DFT results

According to r2SCAN+rVV10, PbSiO4 in P2/c has an average volume per atom of 10.4 A^3/atom.

According to DFT-PBEsol, RbNaTe in P4/nmm (remark: doubtful) has a lowest optical-branch frequency at the BZ center (negative for an imaginary mode) of 51.38 cm⁻¹.

According to rVV10, SnZr3Se8 in R-3m has a single-crystal elastic constant C33 of 37.52 GPa, a single-crystal elastic constant C44 of 3.52 GPa, a maximum zone-centre vibrational frequency of the computational cell of 229.9 cm⁻¹, an alloy formation enthalpy from the R-3m parent compounds SnSe2 and ZrSe2 of 36.35 meV per atom and a Hill-averaged Poisson ratio of 0.341.

According to r2SCAN+rVV10, Ti2WPt in Fm-3m has a ΔEf of -0.57 eV per atom.

According to DFT-r2SCAN, HfRbCsBr4I2 in Cm has a crystallographic density Dx of 4.579 g/cc, a mean NN distance of 2.937 angstrom, a lattice constant a of 13.78 angstrom, a unit cell dimension b of 7.874 angstrom, a unit-cell parameter c of 7.900 angstrom and a lattice angle β of the conventional cell of 124.8 deg.

According to r2SCAN+rVV10, Al3Nb in Pm-3m has an electronic DOS in a window of about ±0.2 eV centered on the Fermi energy of 0.499 states/eV per atom, a Fermi-surface average of vF of 5.595 10⁵ m/s, a direction-averaged ωp of 5.742 eV and a ρ0λ averaged over transport directions of 9.876 10⁻¹⁶ Ω m².

According to DFT-r2SCAN, Ga2HgSe2 in C2/m has an average volume per atom of 27.7 A^3/atom.

Experiment gives unstrained SiC (15R, R3m) a highest zone-centre phonon of 965 cm⁻¹ (Raman). At the non-SCC DFTB (tight binding) level, 15R-SiC (+1.6% uniaxial strain parallel to [11-20]) (remark: without LO-TO splitting) shows a highest optical phonon frequency at Γ of 794 cm⁻¹.

At the DFT-PBEsol level, In2RhPd in P4/mmm shows a single-crystal elastic constant C13 of 148.3 GPa, a single-crystal elastic constant C33 of 167.1 GPa, a single-crystal elastic constant C44 of 73.34 GPa, a direction-averaged ωp of 5.820 eV, a basal-plane Drude plasma energy ħω_p of 5.232 eV and an ωp ∥ c of 6.845 eV.

According to DFT-HSE06, ZrZn6O8 in Fm-3m (remark: doubtful: it includes the strain energy of another functional's geometry) has a ΔEf of -1.72 eV per atom.

As measured, AlAgS2 (P3m1) has a volume of 18.14 Å³/atom (diffraction). At the DFT-r2SCAN level, AlAgS2 in C2/c shows an average volume per atom of 21.0 A^3/atom.

At the DFT-HSE06 level, NiZrAs in P6_3/mmc shows a single-crystal elastic constant C33 of 216.7 GPa, a single-crystal elastic constant C44 of 92.11 GPa, a Hill-averaged Poisson ratio of 0.284, a longitudinal sound speed in the polycrystalline material of 5.947 km/s, a transverse elastic wave velocity in the polycrystal of 3.263 km/s and a Debye temperature ΘD from the average sound velocity of 431.8 K.

According to PBEsol+DMFT, Co10VNb in C2/m has a theoretical VBM–CBM gap of 0.00 eV.

According to r2SCAN+D3(BJ)-ATM, Pt8Ta in I4/mmm (+0.8% uniaxial strain parallel to [100]) has an average volume per atom of 15.4 A^3/atom.

At the B1WC level, HfZrSnSe6 in P312 shows a theoretical VBM–CBM gap of 0.63 eV.

According to HSE06+BSE, BeS in P-3m1 has an Eb (lowest direct exciton) of 0.737 eV, an energy of the first bright exciton of 5.321 eV and a refractive index n at 589 nm with electron-hole interaction of 2.291.

At the LAK level, Au2SiSe3 in Cmc2_1 shows a theoretical Eg^dir of 2.017 eV.

At the DFT-HSE06 level, Li3RbCsBr5 in Cm shows an average volume per atom of 30.8 A^3/atom.

At the DFT-r2SCAN level, GaB2NAs2 in P3m1 (remark: without LO-TO splitting) shows a highest optical phonon frequency at Γ of 899 cm⁻¹.

At the MACE-MPA-0 (machine-learned potential) level, TaRhP in P-62m shows a single-crystal elastic constant C44 of 102.1 GPa, a Hill-averaged Poisson ratio of 0.328, a longitudinal sound speed in the polycrystalline material of 5.426 km/s, a transverse elastic wave velocity in the polycrystal of 2.745 km/s and a Debye temperature ΘD from the average sound velocity of 377.6 K.

According to DFT-PBEsol, Zn4SrBa in Imm2 has a lowest optical-branch frequency at the BZ center (negative for an imaginary mode) of 58.94 cm⁻¹, an electron-phonon coupling constant λ of 0.565 and a 300 K electron mean free path of 4.233 nm.

According to r2SCAN-L, CdSi in Cmcm has an electronic DOS in a window of about ±0.4 eV centered on the Fermi energy of 0.320 states/eV per atom.

At the DFT-PBEsol level, B3N2As in I-4m2 shows a theoretical Eg^dir of 0.828 eV.

At the DFT-PBEsol level, Sc3GeS2 in P-3m1 shows a (ρλ)_ab of 16.39 10⁻¹⁶ Ω m², a ρλ along the c-axis of 24.72 10⁻¹⁶ Ω m², a Hill-averaged Poisson ratio of 0.261, a longitudinal sound speed in the polycrystalline material of 6.333 km/s, a transverse elastic wave velocity in the polycrystal of 3.600 km/s and a Debye temperature ΘD from the average sound velocity of 453.4 K.

According to DFT-HSE06, Y2GaSi2 in Immm (remark: without LO-TO splitting) has a highest optical phonon frequency at Γ of 390 cm⁻¹.

At the PBEsol+DMFT level, Ti3VC2N2 in R-3m shows a largest persistent d-electron local moment in the paramagnet of 0.760 μ_B, a largest unscreened (instantaneous) d-shell local moment of 1.897 μ_B and a quasiparticle mass enhancement factor m*/mb of 1.633.

At the DFT-PBEsol level, Sn3GeO8 in P-4m2 (at a pressure of 5 GPa) shows an average volume per atom of 12.6 A^3/atom.

At the DFT (LDA) level, RhTiZr2 in P4/mmm shows an average volume per atom of 17.7 A^3/atom.

According to DFT-r2SCAN, Sn2Si3 in Imm2 (at a pressure of 1.5 GPa) has a lowest optical-branch frequency at the BZ center (negative for an imaginary mode) of 41.29 cm⁻¹.

At the HISS level, L12 Pt3V (+1.5% uniaxial strain parallel to [001]) (remark: without LO-TO splitting) shows a highest optical phonon frequency at Γ of 213 cm⁻¹.

At the DFT (LDA) level, MgAl4As4Se in R3m shows a theoretical VBM–CBM gap of 1.31 eV.

At the HSE06+D3 level, LaHBrI in P63mc shows an average volume per atom of 28.2 A^3/atom.